Calculated properties

With LDA, we obtain for a (11-20)-oriented rhombohedral SnGe3 surface (space group R3m, no. 160) (4.2 Å thick hydrogen-passivated film) a conduction band minimum below the vacuum level of 2.81 eV. With GGA-PBE, we obtain for a (110)-oriented rutile ZnF2 surface (space group P42/mnm, no. 136) (10.0 Å thick film) (remark: doubtful: it includes the strain energy of another functional's geometry) a surface energy per unit area of 0.39 J m-2. Calculations on a (11-20)-oriented rhombohedral Ti2PtNiGe2 surface (space group R3m, no. 160) (8.1 Å thick film) with GGA-PBEsol yield an IP of 4.24 eV. Calculations on a Bi substitutional on vanadium in rutile VO2 (substitution level 1/8) with HSE06 yield a net μ_spin per cell of 6 μ_B and a largest local magnetic moment (spin contribution) of 0.838 μ_B. Calculations on 1T-TaS2 with LDA yield a DOS near EF (about ±0.2 eV) of 0.525 states/eV per atom and a Fermi velocity averaged over the Fermi surface of 5.111 10⁵ m/s. With r²SCAN, we obtain for orthorhombic RuTaO4 (space group Cmmm, no. 65) a DOS near EF (about ±0.4 eV) of 0.540 states/eV per atom. Calculations on monoclinic Li3GaAl2O6 (space group C2/m, no. 12) with GGA-PBEsol yield a wavenumber of the lowest-lying optical phonon at the Brillouin zone centre (negative if imaginary) of 185.0 cm⁻¹. Experiment gives bulk PtSi (B31, Pnma) a band gap of 0 eV (a metal, no gap). With GGA-PBE, we obtain for a (100)-oriented orthorhombic PtSi surface (5.6 Å thick film) a calculated bandgap energy of 0.00 eV. Calculations on a (110)-oriented chalcopyrite AgInS2 surface (space group I-42d, no. 122) (4.1 Å thick film) with GGA-PBEsol yield an IP of 6.07 eV. With GGA-PBE, we obtain for the (11-20) surface of RuPdSi4 (space group R-3m) (8.1 Å film) a DOS near EF (about ±0.2 eV) of 0.425 states/eV per atom. With PBE+D3(BJ), we obtain for a (11-20)-oriented trigonal Mg2Sb3 surface (space group P-3m1, no. 164) (7.2 Å thick film) an electron work function of 4.45 eV. With LDA, we obtain for a sheet of α-GaGeTe (1L) a calculated bandgap energy of 1.01 eV. Calculations on orthorhombic RhCo (space group Pmmn, no. 59) with LDA yield a DOS near EF (about ±0.2 eV) of 1.424 states/eV per atom, a Fermi velocity averaged over the Fermi surface of 2.703 10⁵ m/s, a spin polarization near EF of 8.37 %, a shear modulus (VRH average) of 121.8 GPa, a Hill-averaged Young's modulus of 317.8 GPa and a largest local magnetic moment (spin contribution) of 1.445 μ_B. Calculations on TaW3Si3Ge (space group Pmm2) with rSCAN yield a DOS near EF (about ±0.4 eV) of 0.550 states/eV per atom. With MACE-MPA-0 (machine-learned potential), we obtain for Co substituting for Li in LiGaSe2 (space group P-4m2) (1 in 8) an energy of substitution of 2.47 eV. In experiments on Fe (Im-3m), the volume is 11.76 Å³/atom (298 K, diffraction). With MACE-MPA-0 (machine-learned potential), we obtain for bcc Fe (space group Im-3m, no. 229) a volume per atom of 11.9 Å3/atom.